DFT results

Compound & Symmetry & Case & Functional & Remark & Result & expt. \\
\hline
monoclinic LaScTa₂O₈ & No. 8 & neutral vacancy on the O sublattice (V_O) (site 6 of 8), 24-atom cell & r2SCANh & - & calculated largest gap near EF 2.957 eV; calculated E_LUMO − E_HOMO 1.461 eV & - \\
monoclinic SnSiO₄ & No. 3 & N substitutional on O (N_O) (site 2 of 6), 8.33% N & PBE0@PBE & doubtful & calculated largest gap near EF 2.767 eV & - \\
trigonal In₃GaSe₂S₂ & No. 156 & under -3% of biaxial strain in the (0001) plane & PBE0@PBE & - & calculated largest gap near EF 2.636 eV; calculated E_LUMO − E_HOMO 2.636 eV & - \\
ZnCl2 & P42/nmc & Sb substituting for Zn, 1 in 8 & HSE06@PBE & - & calculated largest gap near EF 2.034 eV; calculated E_LUMO − E_HOMO 1.632 eV; net spin magnetisation per cell 1 μ_B; max. atomic spin moment ms 0.332 μ_B & - \\
triclinic GeSi₅ & No. 2 & C substitutional on Ge (C_Ge), 1 in 4 & GFN1-xTB (tight binding) & - & calculated largest gap near EF 0.206 eV; calculated E_LUMO − E_HOMO 0.206 eV & - \\
orthorhombic Ge₂Si & No. 74 & - & GGA-PBEsol & - & calculated largest gap near EF 0.340 eV; calculated E_LUMO − E_HOMO 0.340 eV & - \\
monoclinic Cs₂SnSe₃ & No. 12 & Sr substitutional on Cs (Sr_Cs) (7-fold site), 25% Sr & LDA & - & calculated largest gap near EF 0.669 eV; calculated E_LUMO − E_HOMO 0.000 eV & - \\
SnSi2C3 & P3m1 & - & PBE0@PBE & - & calculated largest gap near EF 2.192 eV; calculated E_LUMO − E_HOMO 2.192 eV & - \\
ZnAl2Se4 & I-4 & neutral Zn vacancy, 35-atom cell & GGA-PBEsol & - & calculated largest gap near EF 1.980 eV; calculated E_LUMO − E_HOMO 0.000 eV & undoped ZnAl2Se4 (I-4): band gap = 3.52 eV (13 K, optical energy gap) \\
trigonal Al₆PAs₅ & No. 156 & - & HSE06@PBE & - & calculated largest gap near EF 2.050 eV; calculated E_LUMO − E_HOMO 2.050 eV & - \\
2H-CuInO₂ & - & - & HSE & - & calculated largest gap near EF 1.615 eV; calculated E_LUMO − E_HOMO 1.615 eV & - \\
rhombohedral MgZn₄O₅ & No. 160 & neutral vacancy on the O sublattice (V_O) (site 1 of 5), 30-atom cell & HSE06@PBE & - & calculated largest gap near EF 1.597 eV; calculated E_LUMO − E_HOMO 1.597 eV & Mg0.2Zn0.8O (wurtzite, P63mc): band gap = 3.58 eV (film, 300 K, UV-Vis transmittance and reflectance) \\
InSc2N3 & Amm2 & Zn substituting for In (site 1 of 2), 1 in 4 & HSE & - & calculated largest gap near EF 2.025 eV; calculated E_LUMO − E_HOMO 0.000 eV & - \\
W₂MoS₃Se₃ & - & two-dimensional (2D) nanosheet & HSE & - & calculated largest gap near EF 2.335 eV; calculated E_LUMO − E_HOMO 2.335 eV & - \\
trigonal InGaAlP₃ & No. 156 & Sn substitutional on In (Sn_In), 1 in 4 & GGA-PBE & - & calculated largest gap near EF 1.094 eV; calculated E_LUMO − E_HOMO 0.000 eV & - \\
rhombohedral Ca₂NBr & No. 166 & neutral vacancy on the Ca sublattice (V_Ca), under +2.25% of biaxial strain in the (0001) plane (on the ordered crystal's own axes), 28-atom cell & PBE+D4 & - & calculated largest gap near EF 2.312 eV; calculated E_LUMO − E_HOMO 0.296 eV & - \\
rhombohedral Pb₃CdSSe₃ & No. 160 & neutral Pb-on-Cd antisite (Pb_Cd), 32-atom cell & HSE03 & - & calculated largest gap near EF 0.607 eV; calculated E_LUMO − E_HOMO 0.607 eV & - \\
zinc blende MgSe & No. 216 & Au substitutional on Mg (Au_Mg), 1 in 27 & r²SCAN & - & calculated largest gap near EF 2.425 eV; calculated E_LUMO − E_HOMO 0.000 eV & undoped MgSe (zinc blende, F-43m): band gap = 4.05 eV (300 K) \\
rhombohedral Al₃NO₃ & No. 166 & Si substitutional on N (Si_N), 1 in 4 & GGA-PBEsol & doubtful & calculated largest gap near EF 0.479 eV & - \\
cubic Tl₂SiF₆ & No. 225 & neutral interstitial Cu atom (Cuᵢ), 36-atom cell & GGA-PBEsol & - & calculated largest gap near EF 1.573 eV; calculated E_LUMO − E_HOMO 0.000 eV & - \\
W2S3Se & P3m1 & neutral F interstitial, 24-atom cell & r2SCAN+rVV10 & - & calculated largest gap near EF 0.709 eV; calculated E_LUMO − E_HOMO 0.000 eV & - \\
SnO₂ & - & In substitutional on Sn (In_Sn) in a sheet, 14.3% In & PBE+D3(BJ) & - & calculated largest gap near EF 2.429 eV; calculated E_LUMO − E_HOMO 0.000 eV & - \\
MgZnO2 & P3m1 & neutral H interstitial, under -1.5% of biaxial strain in the (0001) plane, 36-atom cell & mBJ & - & calculated largest gap near EF 3.266 eV; calculated E_LUMO − E_HOMO 0.000 eV & MgZnO2 (alloy, P63mc): band gap = 4.5 eV (film) \\
rhombohedral MgAl₂S₂Se₂ & No. 166 & under -2.4% of biaxial strain in the (0001) plane (on the ordered crystal's own axes) & HSE & - & calculated largest gap near EF 3.208 eV; calculated E_LUMO − E_HOMO 3.208 eV & - \\
monoclinic Ga₃AlO₆ & No. 8 & - & PBE0@PBE & - & calculated largest gap near EF 4.911 eV; calculated E_LUMO − E_HOMO 4.911 eV & Al0.5Ga1.5O3 (alloy, monoclinic beta, C2/m): band gap = 5.15 eV (film, XPS energy loss onset) \\
tetragonal MoPO₅ & No. 85 & - & HSE & doubtful & calculated largest gap near EF 2.414 eV & - \\
hexagonal perovskite RbNiCl₃ & - & neutral vacancy on the Rb sublattice (V_Rb), 30-atom cell & HSE & - & calculated largest gap near EF 3.320 eV; calculated E_LUMO − E_HOMO 0.082 eV; net spin magnetisation per cell 11 μ_B; max. atomic spin moment ms 1.563 μ_B & - \\
BN & - & Se substituting for N in a sheet, 1 in 16 & GGA-PBEsol & - & calculated largest gap near EF 2.720 eV; calculated E_LUMO − E_HOMO 0.443 eV & - \\
beta-Si₃N₄ & No. 176 & neutral vacancy on the Si sublattice (V_Si), 28-atom cell & r2SCANh & doubtful: the moment doesn't fit the electron count, so bands are partly filled on this k-mesh & calculated largest gap near EF 4.165 eV; calculated E_LUMO − E_HOMO 0.000 eV; net spin magnetisation per cell 2.5 μ_B; max. atomic spin moment ms 0.784 μ_B & undoped Si3N4 (amorphous): band gap = 5.0 eV (stoichiometric) \\
monoclinic Ge₅SnN₈ & No. 6 & neutral Sn-on-Ge antisite (Sn_Ge) (site 2 of 5), 28-atom cell & r²SCAN & - & calculated largest gap near EF 1.768 eV; calculated E_LUMO − E_HOMO 1.768 eV & - \\
GeSi9 & I-4m2 & - & GFN1-xTB (tight binding) & - & calculated largest gap near EF 0.330 eV; calculated E_LUMO − E_HOMO 0.330 eV & - \\
tetragonal Rb₂Mg₂SbBi & No. 99 & neutral Sb-on-Bi antisite (Sb_Bi), 24-atom cell & HSE06@PBE & - & calculated largest gap near EF 1.401 eV; calculated E_LUMO − E_HOMO 1.401 eV & - \\